1. A15 Mo3Al (Pm-3n), Ag substituting for Al, 1 in 8: GGA-PBE length of lattice vector a 4.981 Å, average nearest-neighbor distance at the 12-coordinate dopant site 2.812 Å, ΔV_atom/V_atom 0.625 %
2. LiGaMo2O8 (P-1): GGA-PBEsol length of lattice vector a 6.720 Å, length of lattice vector b 7.155 Å, unit-cell parameter c 7.193 Å [observed: a = 6.723, b = 7.098, c = 7.258 Å (single crystal, 293 K, single-crystal diffraction, on the paper's own axes)]
3. TlI (I4/mmm), (001) biaxial strain, ε∥ = +1%: GGA-PBE length of lattice vector a 5.089 Å, unit-cell parameter c 7.107 Å
4. Pb2HfSnO6 (Amm2), N-on-O substitution (N(O)) (site 5 of 5), x_N = 16.7%: GGA-PBE length of lattice vector a 4.176 Å, length of lattice vector b 8.277 Å, unit-cell parameter c 8.467 Å, average nearest-neighbor distance at the 2-coordinate dopant site 2.189 Å, ΔV_atom/V_atom 1.792 %
5. InSb, film, in (110) orientation,, ca. 9 Å thick: GGA-PBE length of lattice vector a 4.692 Å, length of lattice vector b 6.636 Å, average distance from each atom to its closest neighbor 2.858 Å, vertical height h between the lowest and highest atoms 7.659 Å
6. YAlSi (Cmcm): GGA-PBEsol length of lattice vector a 3.978 Å, length of lattice vector b 10.19 Å, unit-cell parameter c 5.671 Å, ρ 4.159 g/cc, average distance from each atom to its closest neighbor 2.725 Å, minimum distance between any two atoms 2.643 Å [observed: a = 3.995, b = 10.298, c = 5.708 Å (diffraction, on the paper's own axes)]
7. Ba3SrNb2O9 (P-3m1), Ti-on-Nb substitution (Ti(Nb)), substitution level 1/4: GGA-PBE length of lattice vector a 6.002 Å, unit-cell parameter c 7.731 Å, average nearest-neighbor distance at the 3-coordinate dopant site 1.847 Å, ΔV_atom/V_atom -0.475 %
8. wurtzite Si0.5Ge0.5 (P63mc), Ga-on-Si substitution (Ga(Si)), x_Ga = 5.56%: GGA-PBEsol length of lattice vector a 3.919 Å, unit-cell parameter c 6.465 Å, average nearest-neighbor distance at the 4-coordinate dopant site 2.431 Å, ΔV_atom/V_atom 0.338 %